Calculations on orthorhombic Br3PbTl in Pnma with DFT (PBE) yield a mean electron mass of 0.41 electron masses.
Calculations on the (10-10) surface of wurtzite InAs in P63mc (14.9 Å film) with DFT (PBE) yield a calculated band gap of 0.45 eV. In experiments on InAs (wurtzite, P63mc), the band gap is 0.44 eV (nanostructure, 300 K, polarized photocurrent spectroscopy).
Calculations on the (100) surface of SnSiO4 in Pmn21 (7.4 Å film) with DFT (PBEsol) yield a calculated band gap of 0.57 eV.
With DFT (r2SCAN), we obtain for a (100)-oriented monoclinic ReSi4V surface in C2/m (7.7 Å thin film) (remark: doubtful: it includes the strain energy of another functional's geometry) a surface energy of 2.50 J/m².